Simulation summary

| Formula | Symmetry | System | Method | Remark | Result | experiment |
|---|---|---|---|---|---|---|
| Fe2TiO4 (iron orthotitanate) | Fd-3m | - | PBEsol | - | ΔE_f -1.90 eV/atom | formation enthalpy -1497.4 kJ/mol (ulvospinel, 298.15 K) |
| Al2B4N3As3 | Amm2 | - | r²SCAN+rVV10 | - | V/N 15.2 Å^3/atom | - |
| CaMgCo2Al8 | Cmmm | under biaxial strain of +2% in the (001) plane, other dimensions fixed | PET-OMat-S (machine-learned potential) | - | ΔE vs. the undeformed cell 7.087 meV atom⁻¹; average in-plane stress (tensile positive) 3.022 GPa | - |
| L12 TiCo3 | Pm-3m | - | EAM (force field) | - | V/N 12.6 Å^3/atom | volume 11.38 Å³/atom (diffraction) |
| Ni2ZnCu | Fm-3m | - | PBEsol | - | calculated electronic band gap 0.00 eV | - |
| Ba2RuSnO6 | P4/mmm | - | r²SCAN | doubtful | ΔE_f -2.22 eV/atom | - |
| Y2PCl3 | P4/mmm | -4.5% biaxial strain in the (100) plane | PBE | - | DOS near E_F (about ±0.2 eV) 0.203 states/eV per atom; ΔE vs. the undeformed cell 62.37 meV atom⁻¹; average in-plane stress (tensile positive) -9.219 GPa | - |
| Co2ZrSi2 | I4/mmm | uniaxially strained by -1.5% along [001] | r²SCAN | - | DOS near E_F (about ±0.2 eV) 0.462 states/eV per atom | - |